DFT results

At the r²SCAN level, zinc-blende AlP in F-43m shows a rigidity modulus of 52 GPa and a modulus of elasticity of 130 GPa.
According to r2SCAN+U, SrCuF₄ in I4/mcm has a rigidity modulus of 27 GPa and a modulus of elasticity of 73 GPa.
At the r²SCAN level, TcNi₂ in Immm shows a rigidity modulus of 116 GPa and a modulus of elasticity of 305 GPa.
According to r²SCAN, WB₄ in P6₃/mmc has a rigidity modulus of 229 GPa and a modulus of elasticity of 550 GPa.
According to r²SCAN, Cr₂TiSe₄ in C2/m has a rigidity modulus of 44 GPa and a modulus of elasticity of 110 GPa.
Measurements on NbN (Fm-3m) find a shear modulus of 165 GPa (Voigt average of elastic constants measured by neutron scattering) and a Young's modulus of 400 GPa (sound velocity). At the r²SCAN level, NbN in Fm-3m shows a rigidity modulus of 134 GPa and a modulus of elasticity of 353 GPa.
At the r²SCAN level, ScHf₄C₅ in R3̄m shows a rigidity modulus of 160 GPa and a modulus of elasticity of 387 GPa.
According to r2SCAN+rVV10, Pd₅Au₂Sn in I4/mmm has a rigidity modulus of 52 GPa and a modulus of elasticity of 142 GPa.
At the r2SCAN+rVV10 level, Mg2InTaO6 in R3 shows a rigidity modulus of 88 GPa and a modulus of elasticity of 225 GPa.
At the r2SCAN+rVV10 level, CaTiSiO₅ in C2/c shows a rigidity modulus of 73 GPa and a modulus of elasticity of 187 GPa.
At the r²SCAN level, enargite-type Cu₃PSe₄ shows a rigidity modulus of 31 GPa and a modulus of elasticity of 82 GPa.
At the r²SCAN level, Sc₂CrGe₂ in P4/mbm (spin polarization neglected) shows a rigidity modulus of 51.3 GPa and a modulus of elasticity of 134 GPa.
Measurements on Co2Si (Pnma) find a Young's modulus of 150 GPa. At the r2SCAN+rVV10 level, Co₂Si in Pnma shows a rigidity modulus of 121 GPa and a modulus of elasticity of 311 GPa.
At the r2SCAN+rVV10 level, GeF₄ in I4̄3m shows a rigidity modulus of 5 GPa and a modulus of elasticity of 14 GPa.
According to r²SCAN, LiScS₂ in R3̄m has a rigidity modulus of 39 GPa and a modulus of elasticity of 97 GPa.
According to r2SCAN+rVV10, hexagonal BaAl₂O₄ in P6₃ has a rigidity modulus of 43 GPa and a modulus of elasticity of 111 GPa.
According to r²SCAN, Ca2BN in C2/m has a rigidity modulus of 26 GPa and a modulus of elasticity of 65 GPa.
At the r2SCAN+rVV10 level, Ag₂TiTeO₆ in R3 shows a rigidity modulus of 16 GPa and a modulus of elasticity of 46 GPa.
At the r²SCAN level, PdTe₅ in P2/m shows a rigidity modulus of 18 GPa and a modulus of elasticity of 46 GPa.
According to r²SCAN, CePd₂Ga₃ in P6/mmm has a rigidity modulus of 55 GPa and a modulus of elasticity of 143 GPa.
At the r²SCAN level, CuCrTe₂ in R3m shows a rigidity modulus of 27 GPa and a modulus of elasticity of 71 GPa.
According to r2SCAN+rVV10, Ag₂Se in Pnma has a rigidity modulus of 16 GPa and a modulus of elasticity of 46 GPa.
At the r²SCAN level, BiScSe in Pnma shows a rigidity modulus of 20 GPa and a modulus of elasticity of 51 GPa.
At the r²SCAN level, Sc3Mg2Pd3 in P4mm shows a rigidity modulus of 38 GPa and a modulus of elasticity of 99 GPa.
According to r²SCAN, PrGeH in Cmcm has a rigidity modulus of 47 GPa and a modulus of elasticity of 117 GPa.
According to r²SCAN, Fe₂Ga₃ in P3̄m1 has a rigidity modulus of 61 GPa and a modulus of elasticity of 153 GPa.
At the r²SCAN level, EuRu₂As₂ in I4/mmm shows a rigidity modulus of 50 GPa and a modulus of elasticity of 123 GPa.
According to r²SCAN, Sr₂Ag₅Zn₅ in Pmmm has a rigidity modulus of 27 GPa and a modulus of elasticity of 71 GPa.
According to r2SCAN+D4, Ta₄Nb₃ in R3̄m has a rigidity modulus of 54 GPa and a modulus of elasticity of 147 GPa.
At the r²SCAN level, SrAl₉ZrO₁₅(BO₃) in P6₃ shows a rigidity modulus of 128 GPa and a modulus of elasticity of 320 GPa.
According to r²SCAN, Li₃V₄O₁₂ in P1 has a rigidity modulus of 38 GPa and a modulus of elasticity of 97 GPa.
According to r2SCAN+U, CuMn2(PO4)2 in P-1 has a rigidity modulus of 35 GPa and a modulus of elasticity of 94 GPa.